Computed values

LaAu3O6 [C2/m] was studied in r²SCAN+rVV10, where its atomic volume equals 14.8 A^3/atom.
Within PBE, Ir₄Th₃Ba [Pmmn, orthorhombic] is found to have an atomic volume of 25.0 A^3/atom.
NbTiSi₃Sb [Pmmn, orthorhombic] was studied in r2SCAN, where its atomic volume equals 16.2 A^3/atom.
Within PBE, AuBaSb [P6₃/mmc, hexagonal] is found to have an atomic volume of 31.8 A^3/atom. Experimentally, AuBaSb (P63/mmc) has a volume of 30.26 Å³/atom (293 K, diffraction).
Pt₂BaRaP₂ [P-3m1, trigonal] was studied in r2SCAN, where its atomic volume equals 24.8 A^3/atom.
NaInBr2 [R-3m] was studied in r²SCAN+rVV10, where its atomic volume equals 30.2 A^3/atom.
Within r2SCAN, AlV₂B₅ [R-3m, rhombohedral] is found to have an atomic volume of 8.5 A^3/atom.
Within r2SCAN, schafarzikite-type MgSb₂O₄ is found to have an atomic volume of 15.4 A^3/atom.
TiSrF₆ [R-3m, rhombohedral] was studied in r2SCAN, where its atomic volume equals 12.9 A^3/atom.
Within r²SCAN+rVV10, LaMgNi4 [F-43m] is found to have an atomic volume of 14.6 A^3/atom.
Within vdW-DF-cx, YTeCl [P2₁/m, monoclinic] is found to have an atomic volume of 33.3 A^3/atom.
Within HSE06+D3, AlCu₂TeI₃ [Cm, monoclinic] is found to have an atomic volume of 29.2 A^3/atom.
Within r2SCAN, Mo₂ZrCdS₆ [P6₃/m, hexagonal] is found to have an atomic volume of 20.1 A^3/atom.
DyGa3Te4 [P2/m] was studied in r2SCAN, where its atomic volume equals 32.1 A^3/atom.
Pt₈Ti [I4/mmm, tetragonal] was studied in r2SCAN, where its atomic volume equals 15.2 A^3/atom. Experimentally, it has a volume of 14.96 Å³/atom (diffraction).
Within PBE, ScNbN2 [R-3m] is found to have an atomic volume of 11.0 A^3/atom.
Within r2SCAN, Al₅CuMo₂H [Pmm2, orthorhombic] is found to have an atomic volume of 13.2 A^3/atom.
Within r2SCAN, PaAlSi2 [P-3m1] is found to have an atomic volume of 19.3 A^3/atom.
Within r2SCAN, Ru₅Gd₂B₄ [Fmmm, orthorhombic] is found to have an atomic volume of 13.8 A^3/atom.
InNi₂Sc₂ [P4/mbm, tetragonal] was studied in PBE, where its atomic volume equals 17.3 A^3/atom.
Pr₂OSe₂ [P2₁/c, monoclinic] was studied in HSE06, where its atomic volume equals 23.9 A^3/atom. Experimentally, it has a volume of 23.31 Å³/atom (diffraction).
Within r²SCAN+rVV10, AgLiO₂ [Cmme, orthorhombic] is found to have an atomic volume of 11.0 A^3/atom.
In₃RbBr₄ [Pmmn, orthorhombic] was studied in r²SCAN+rVV10, where its atomic volume equals 33.2 A^3/atom.
Within r2SCAN, Pt₂YB₂C [I4/mmm, tetragonal] is found to have an atomic volume of 12.8 A^3/atom.